Computed values

Formula & Space group & System & Functional & Remark & Result & expt. \\
\hline
K$_2$Br$_3$ & R$\bar{3}$c, #167 & external pressure of 6 GPa & GGA-PBE & doubtful & near-Fermi-level density of states (DOS, window half-width ≈ 0.2 eV) 0.557 states/eV per atom & - \\
TiSSe & R3m, #160 & - & PBE+D3(BJ) & doubtful & near-Fermi-level density of states (DOS, window half-width ≈ 0.2 eV) 0.250 states/eV per atom & - \\
AlCl₃ (aluminum chloride) & C2/m & +2.4% biaxial strain parallel to (001), zero out-of-plane strain & LDA & - & computed lowest direct band-gap energy E$_{dir}$ 4.886 eV & - \\
Y₂Ga₂AlInN₆ & #1 & +1.6% biaxial strain parallel to (001), zero out-of-plane strain & GGA-PBE & - & orientationally averaged effective hole mass (harmonic average) 1.598 m_e; energy relative to the unstrained structure 7.204 meV/atom; mean in-plane stress (negative in compression) 4.965 GPa & - \\
Ga$_3$AlSr$_4$Si$_4$H$_4$ & P3m1, #156 & - & optB88-vdW & doubtful: it includes the strain energy of another functional's geometry & ΔH$_f$ -0.5 eV per atom & - \\
Ni$_3$PtCo$_3$Fe & P$\bar{4}$m2, #115 & - & MACE-MPA-0 (machine-learned potential) & without LO-TO splitting & maximum zone-center phonon frequency (no LO-TO splitting) 236 cm-1 & - \\
Sc3InN4 & R-3m & +3.6% uniaxial strain along [1-100] & GGA-PBE & - & computed lowest direct band-gap energy E$_{dir}$ 1.570 eV & - \\
ZnCdSe$_2$ & P6$_3$mc, #186 & biaxially strained by +3% in the (0001) plane & vdW-DF-C09 & - & computed lowest direct band-gap energy E$_{dir}$ 0.814 eV & unstrained ZnCdSe2 (alloy, F-43m): band gap 2.1 eV (experimental value quoted from Adachi's 2009 compilation) \\
beta-InSe & P6$_3$/mmc, #194 & biaxially strained by -3% in the (0001) plane & LDA & - & electron effective mass m* 0.09 m_e & unstrained InSe (phase not stated): electron mass 0.143 m_e \\
TlHgGd & P6$_3$/mmc, #194 & - & GGA-PBEsol & doubtful & near-Fermi-level density of states (DOS, window half-width ≈ 0.2 eV) 0.513 states/eV per atom; spin polarization ratio near the Fermi energy 10.56 % & - \\
HgZn$_5$STe$_5$ & Cm, #8 & - & GGA-PBEsol & - & ΔH$_f$ -0.4 eV per atom & - \\
Ga$_2$InPAs$_2$ & P3m1, #156 & - & r²SCAN & - & compression modulus 69 GPa & - \\
GaBP2 & P3m1 & +1.6% biaxial strain in the (0001) plane & GLLB-SC & - & orientationally averaged effective hole mass (harmonic average) 0.333 m_e & - \\
NiFeO$_2$ & C2/m, #12 & - & GGA-PBEsol & - & ΔH$_f$ -0.8 eV per atom & - \\
Zr$_2$PbBaO$_6$ & Pmm2, #25 & biaxially strained by +3% in the (010) plane & optB88-vdW & - & computed lowest direct band-gap energy E$_{dir}$ 3.572 eV & - \\
MoVN$_2$ & P$\bar{3}$m1, #164 & - & LDA & - & volume per atom 9 Å³/atom & - \\
Mo$_3$WO$_{12}$ & Pm, #6 & biaxially strained by -2.4% in the (001) plane & r2SCAN+rVV10 & - & lowest zone-center optical phonon frequency (negative if imaginary) 40.49 cm-1 & - \\
BN & P-6m2 & +3% uniaxial strain along [11-20], other dimensions held & rev-vdW-DF2 & without LO-TO splitting & maximum zone-center phonon frequency (no LO-TO splitting) 1286 cm-1 & unstrained BN (hexagonal, P63/mmc): highest zone-centre phonon 1370 cm⁻¹ (Lorentz oscillator parameters from literature infrared data) \\
ZrSiC$_2$ & Cm, #8 & - & LDA & - & orientationally averaged effective hole mass (harmonic average) 0.767 m_e & - \\
MoWS$_3$Se & P3m1, #156 & +1% biaxial (0001) strain at constant perpendicular cell length & GW (G₀W₀@LDA) & doubtful & computed band-gap energy 1.2 eV & - \\
body-centered cubic Mg & - & - & GGA-PBEsol & - & a 3.555 Å; mass density 1.797 g/cm³; mean NN distance 3.078 Å & Mg (hcp, P63/mmc): density 1.75 g/cm³ (273 K) \\
WNbC2 & R-3m & - & r²SCAN & - & near-Fermi-level density of states (DOS, window half-width ≈ 0.2 eV) 0.410 states/eV per atom; average v$_F$ 7.230 10⁵ m/s & - \\
CrZr$_5$Sb$_2$ & I4/mcm, #140 & - & GGA-PBE & - & ΔH$_f$ -0.5 eV per atom & - \\
Pt$_3$AlAgO$_8$ & R3m, #160 & - & PW91 & - & volume per atom 12 Å³/atom & - \\
rock-salt TiN & Fm-3m & -2% biaxial strain in the (110) plane & GGA-PBEsol & - & computed band-gap energy 0.0 eV & unstrained TiN (rock-salt (B1), Fm-3m): band gap 0 eV (a metal, no gap) \\
PtZrSi$_2$ & Pmn2$_1$, #31 & - & LDA & - & volume per atom 15 Å³/atom & - \\
Al$_3$In$_3$PAs$_5$ & P3m1, #156 & - & PET-OMAD-S (machine-learned potential) & - & Hill shear modulus 29.02 GPa; modulus of elasticity (Hill average) 75.23 GPa; elastic tensor component C$_{11}$ 105.5 GPa; elastic tensor component C$_{12}$ 42.48 GPa; elastic tensor component C$_{13}$ 35.02 GPa; elastic tensor component C$_{33}$ 117.9 GPa & - \\
ZrIn$_2$PbO$_6$ & R32, #155 & - & r²SCAN & - & volume per atom 14 Å³/atom & - \\
MgSiO$_3$ & R32, #155 & - & PBE0@PBE & - & computed band-gap energy 7.8 eV & MgSiO3 (enstatite, Pbca): band gap 8.8 eV (300 K, normal-incidence specular reflectance) \\
V$_2$ScSbO$_6$ & R3, #146 & - & PBE+U & - & ΔH$_f$ -2.5 eV per atom & - \\
ZnAl2HfO6 & P-3m1 & - & MACE-MPA-0+D3(BJ) (machine-learned potential) & - & lowest zone-center optical phonon frequency (negative if imaginary) 56.95 cm-1 & - \\
BaSc2SnO6 & R32 & - & MACE-MPA-0 (machine-learned potential) & - & volume per atom 14 Å³/atom & - \\